Calculated properties

InY3Al2N6 [No. 8] by PET-MAD-S 1.6 (machine-learned potential) => lowest zone-center optical phonon frequency (negative if imaginary) 110.3 cm^-1
MoO2 [No. 136], using the PbO2 cell parameters by LDA => D(E) averaged from about 0.2 eV below to about 0.2 eV above EF 0.443 states/eV per atom, DOS spin polarization near EF 73.44 %, largest local spin magnetic moment μ_spin 1.296 μ_B
CaPbTi2O6 [No. 44] by SevenNet-0 (machine-learned potential) => average volume per atom 12 A^3/atom
WOS [No. 65] by revTPSS => D(E) averaged from about 0.2 eV below to about 0.2 eV above EF 0.364 states/eV per atom
AgMnO2 [Cmcm], +2% biaxial strain in the (001) plane by PBEsol => largest local spin magnetic moment μ_spin 3.640 μ_B, strain energy 5.183 meV/atom, ⟨σ∥⟩ (tension positive) 3.730 GPa
MgZrO3 [No. 99] by SCAN => CBM effective mass 0.46 m₀
NaAlSi [No. 129] by PBE+D3(BJ) => average volume per atom 20 A^3/atom; vs measured: volume = 21.03 Å³/atom (diffraction)
L12 Pt3Fe [No. 221] by r2SCAN (remark: not the ground state) => θD^el 302.2 K
B2AlSb3 [No. 44] by PBE => average volume per atom 22 A^3/atom
alpha-Ti, +0.75% [0001] uniaxial strain by PET-OMAD-S (machine-learned potential) => average volume per atom 17 A^3/atom; vs measured: unstrained Ti (P63/mmc): volume = 17.66 Å³/atom (diffraction)
BiAlO3 [No. 160], P = 2.5 GPa by PBEsol+D3(BJ) => hole conductivity effective mass (directional harmonic mean) 1.382 m₀
Li2Ag3In3 [No. 8], +3% (001) biaxial strain by PET-OMAD-S (machine-learned potential) => strain energy 10.15 meV/atom, ⟨σ∥⟩ (tension positive) 2.756 GPa
MoCr2Si6 [No. 21], -0.5% (001) biaxial strain by PBE => average volume per atom 12 A^3/atom
Na2Bi2S3Te [No. 8] by PBE0@PBE => calculated bandgap energy 2.3 eV
monoclinic LaTaO4 by PBEsol => calculated bandgap energy 3.4 eV
In2GaTe3, two-dimensional (2D) nanosheet, using the In2GaSe3 cell parameters by PBEsol => E_vac − E_VBM 4.6 eV
La4AgAuCu2Se8 [No. 3], +3% [010] uniaxial strain by PBEsol => strain energy 2.199 meV/atom, axial stress under uniaxial loading (tensile positive) 1.025 GPa
NbWTi2O8 [No. 71] by PBEsol => ΔEf -2.7 eV per atom
CaCdSn2 [No. 123], -1.2% (001) biaxial strain by PET-OMat-S (machine-learned potential) => average volume per atom 26 A^3/atom
Li3As [No. 191] by PBEsol => calculated minimum vertical band gap 1.142 eV
Y2AlCoO6 [P-6m2], on the lattice of Y2MnCoO6 by r2SCAN => D(E) averaged from about 0.2 eV below to about 0.2 eV above EF 0.216 states/eV per atom, DOS spin polarization near EF -99.99 %, largest local spin magnetic moment μ_spin 2.843 μ_B
CdMgSTe [R3m], +2% biaxial strain in the (10-10) plane by PET-MAD-S 1.6 (machine-learned potential) => strain energy 5.313 meV/atom, ⟨σ∥⟩ (tension positive) 1.451 GPa
cubic perovskite PbSnO3 [Pm-3m], at 2.5 GPa by HSE06 => calculated minimum vertical band gap 4.162 eV; vs measured: PbSnO3 (Fd-3m) at ambient pressure: band gap = 2.8 eV (powder, UV-vis diffuse reflectance)
PbNb2O6 [No. 146], -1% (0001) biaxial strain by PBE (remark: doubtful) => hole conductivity effective mass (directional harmonic mean) 2.156 m₀